Computed values

monoclinic Ba3Zn2As4 (space group C2/m)
functional: HISS
volume: 28.0 Å³/atom
measured: volume = 28.08 Å³/atom (296 K, diffraction)

trigonal B2NP (space group P3m1), biaxial ε∥ = +1%, (10-10) plane
functional: PET-OMAD-S (machine-learned potential)
energy relative to the unstrained cell: 3.044 meV/atom
mean in-plane stress, positive in tension: 5.474 GPa

rhombohedral ZnInPS (space group R3m), at the lattice parameters of ZnGaPS
functional: TASK
calculated band gap: 2.28 eV

Cd6PbTe7 (space group R3m)
functional: PET-OMat-S (machine-learned potential)
volume: 37.9 Å³/atom